First-principles data

At the HSE06@PBE level, B1 BrLi shows a computed band gap E<sub>g</sub> of 6.29 eV. In experiments on BrLi (Fm-3m), the band gap is 7.6 eV (rock salt, mostly low-temperature values).
At the DFT-HSE06 level, rock-salt AgCl shows a computed band gap E<sub>g</sub> of 2.41 eV. Experimentally, it has a band gap of 3.2 eV (rock-salt, 300 K, indirect).
According to DFT-HSE06, I<sub>2</sub>Sr in No. 225 has a computed band gap E<sub>g</sub> of 3.99 eV.
At the GW (G0W0 from PBE) level, B1 SSr (P = 4 GPa) shows a computed band gap E<sub>g</sub> of 3.68 eV. Experiment gives SSr (Fm-3m) at ambient pressure a band gap of 4.1 eV.
At the DFT-PBEsol level, ordered Si<sub>0.5</sub>Sn<sub>0.5</sub> in No. 186 (+1.5% biaxial strain parallel to (0001)) shows a computed band gap E<sub>g</sub> of 0.00 eV.
At the PBEsol0 level, B2 KCl in Pm-3m shows a computed band gap E<sub>g</sub> of 7.07 eV. Experimentally, KCl (phase not stated) has a band gap of 8.7 eV (crystal band edge).
According to DFT (LDA), Ti2GaC MAX phase in P63/mmc has a computed band gap E<sub>g</sub> of 0.00 eV.
At the DFT-HSE06 level, CdAs2O6 in P-31m (at 3 GPa) shows a computed band gap E<sub>g</sub> of 3.91 eV.
According to HSE03, zinc-blende SeZn (+3% biaxial strain parallel to (110)) has a computed band gap E<sub>g</sub> of 1.92 eV. When unstrained SeZn (F-43m) is measured, the band gap is 2.67 eV (300 K, direct).
According to DFT-PBEsol, AlBP<sub>2</sub> in No. 156 (ε_[1-100] = -1.5%, uniaxial) (remark: doubtful: the gap is so narrow that the bands may be crossed or inverted) has a computed band gap E<sub>g</sub> of 0.05 eV.
At the DFT-HSE06 level, hexagonal SZn (+2% biaxial strain parallel to (0001)) shows a computed band gap E<sub>g</sub> of 3.42 eV. Measurements on unstrained SZn (2H, P63mc) find a band gap of 3.91 eV (2 K, gap at Gamma).
According to DFT-PBEsol, AlGa<sub>2</sub>NP<sub>2</sub> in No. 8 has a computed band gap E<sub>g</sub> of 0.31 eV.
At the r2SCAN+D3(BJ) level, Ca<sub>2</sub>OS in No. 123 shows a computed band gap E<sub>g</sub> of 2.75 eV.
At the DFT-r2SCAN level, O<sub>2</sub>Si in No. 9 (P = 6 GPa) shows a computed band gap E<sub>g</sub> of 6.75 eV. In the lab, O2Si (phase not stated) at ambient pressure shows a band gap of 9.0 eV (indirect).
According to DFT-PBEsol, Mg<sub>2</sub>Sb<sub>2</sub>Sr in No. 164 has a computed band gap E<sub>g</sub> of 0.86 eV.
At the GW (G0W0 from PBE) level, CaMg2As2 in P-3m1 shows a computed band gap E<sub>g</sub> of 2.04 eV.
At the DFT-r2SCAN level, C<sub>2</sub>Sc in No. 191 shows a computed band gap E<sub>g</sub> of 0.00 eV.
At the DFT-r2SCAN level, ordered Sn<sub>0.25</sub>Si<sub>0.75</sub> in No. 115 (ε_[100] = -2.4%, uniaxial) (remark: doubtful: the gap is so narrow that the bands may be crossed or inverted) shows a computed band gap E<sub>g</sub> of 0.11 eV.
At the revPBE level, Al<sub>2</sub>RhRu in No. 123 (superlattice period 1 + 1) shows a computed band gap E<sub>g</sub> of 0.00 eV.
At the DFT-PBE level, MgCd2S3 in I-4m2 shows a computed band gap E<sub>g</sub> of 1.54 eV.
At the LDA (VWN) level, N<sub>3</sub>Ti<sub>2</sub>Zr in No. 139 shows a computed band gap E<sub>g</sub> of 0.00 eV.
At the DFT-PBE level, defect chalcopyrite Ga<sub>2</sub>Te<sub>4</sub>Zn (keeping the CdGa<sub>2</sub>Te<sub>4</sub> lattice) shows a computed band gap E<sub>g</sub> of 0.81 eV. In experiments on unstrained Ga2Te4Zn (defect chalcopyrite, I-4), the band gap is 1.35 eV (298 K, structure uncertain).
According to HSE06@PBE, layered α-AlLiO<sub>2</sub> (P = 1.5 GPa) has a computed band gap E<sub>g</sub> of 8.40 eV.
According to DFT-r2SCAN, AlB2-type B<sub>2</sub>Sc in No. 191 (P = 10 GPa) has a computed band gap E<sub>g</sub> of 0.00 eV. When B2Sc (P6/mmm) at ambient pressure is measured, the band gap is 0 eV (a metal, no gap).
At the PW91 level, HgS in P63mc shows a computed band gap E<sub>g</sub> of 0.00 eV. In the lab, HgS (red HgS, P3121) shows a band gap of 2.1 eV.
According to vdW-DF-cx, AlRu in No. 221 (keeping the RuSi lattice) has a computed band gap E<sub>g</sub> of 0.00 eV. In the lab, unstrained AlRu (Pm-3m) shows a band gap of 0 eV (metallic, no gap).
At the r2SCAN+rVV10 level, rock-salt ScN in Fm-3m (at 6 GPa) shows a computed band gap E<sub>g</sub> of 0.25 eV. Experimentally, ScN (rock salt, Fm-3m) at ambient pressure has a band gap of 1.2 eV (ARPES).
According to B3LYP, CdAs2 in I4122 (-2.4% biaxial strain in the (001) plane, other dimensions held) has a computed band gap E<sub>g</sub> of 1.31 eV. Experimentally, unstrained CdAs2 (tetragonal, I4122) has a band gap of 1.0 eV.
According to HSE06@PBE, rock-salt SrO in Fm-3m has a computed band gap E<sub>g</sub> of 5.02 eV. In experiments on SrO (Fm-3m), the band gap is 5.9 eV (rock-salt).
According to DFT-PBEsol, CaCu2Si2 in I4/mmm has a computed band gap E<sub>g</sub> of 0.00 eV.
According to DFT-HSE06, ordered Ga<sub>0.75</sub>Al<sub>0.25</sub>P in No. 160 (keeping the Ga<sub>3</sub>AlAs<sub>4</sub> lattice) has a computed band gap E<sub>g</sub> of 1.97 eV.
At the GW (G0W0 from PBE) level, O<sub>3</sub>PbTi in No. 99 shows a computed band gap E<sub>g</sub> of 3.52 eV.